Simulation summary

[DFT (r2SCAN)] NbCr3CN3 [P3m1]: V/N = 8.9 Å3/atom
[DFT (PBEsol)] orthorhombic Mg2TiO4 [Imma]: V/N = 10.7 Å3/atom
[DFT (PBEsol)] orthorhombic MgHg2Zn3Te6 [Pmm2]: V/N = 30.9 Å3/atom
[DFT (PBEsol)] monoclinic SrSb4 [P21/c]: V/N = 38.3 Å3/atom
[SevenNet-0 (machine-learned potential)] monoclinic Ag7Cu [C2/m]: V/N = 17.4 Å3/atom
[SevenNet-0 (machine-learned potential)] tetragonal CuFeS2 [I-4], uniaxial strain ∥ [001]: +4.5%: V/N = 18.1 Å3/atom; vs experimental value: unstrained CuFeS2 (I-42d): volume = 18.22 Å³/atom (diffraction)
[PET-OMat-S (machine-learned potential)] orthorhombic Fe3Co [Cmmm]: V/N = 11.5 Å3/atom
[BEEF-vdW] Ti4MnPd3 [P4/mmm]: V/N = 15.3 Å3/atom